Computed values

| Crystal | Space group | Case | Method | Remark | Result | measured |
|---|---|---|---|---|---|---|
| Sr₂ZnTe₂F₂ | P4̄m2 | - | DFT (LDA) | doubtful | orientationally averaged effective hole mass (harmonic average) 0.784 m_e | - |
| KZnSb | F4̄3m | - | r2SCAN+D3(BJ) | - | cell volume per atom 27.0 Å³ per atom | KZnSb (P63/mmc): volume = 31.24 Å³/atom (diffraction) |
| IrAgCu₃ | Cm | - | PET-OMAD-S (machine-learned potential) | - | softest optical mode frequency at q = 0 (negative if unstable) 52.53 cm-1 | - |
| CaZr₂SeO₈ | Cmmm | - | DFT-PBEsol | - | orientationally averaged effective hole mass (harmonic average) 2.550 m_e; shear modulus (VRH average) 86.02 GPa; VRH Young's modulus 222.9 GPa; Poisson's ratio (Voigt–Reuss–Hill average) 0.295; longitudinal wave velocity of the polycrystalline aggregate 7.747 km s⁻¹ | - |
| Te2Se | P63mc | +2% uniaxial strain along [1-100] | DFT (LDA) | - | softest optical mode frequency at q = 0 (negative if unstable) 28.00 cm-1 | - |
| Sn₂PbSi | P3m1 | pressurized to 3 GPa | hybrid DFT (HSE06) | - | cell volume per atom 30.5 Å³ per atom | - |
| AgAlSeTe | I212121 | - | PET-OMat-S (machine-learned potential) | without LO-TO splitting | ω_max(Γ) 332 cm-1 | - |
| MgWO₄ | P2₁/c | - | hybrid DFT (HSE06) | doubtful: two programs disagree under PBEsol | ΔH_f -2.43 eV atom⁻¹ | MgWO4 (P2/c): formation enthalpy = -345.2 kcal/mol (298 K) |